DFT results

| compound | symmetry | case | theory | volume [Å³ per atom] | lab value |
|---|---|---|---|---|---|
| FeB2 | Pnma | +2% biaxial strain in the (010) plane | r²SCAN | 7.3 | unstrained FeB2 (P6/mmm): volume = 8.12 Å³/atom (diffraction) |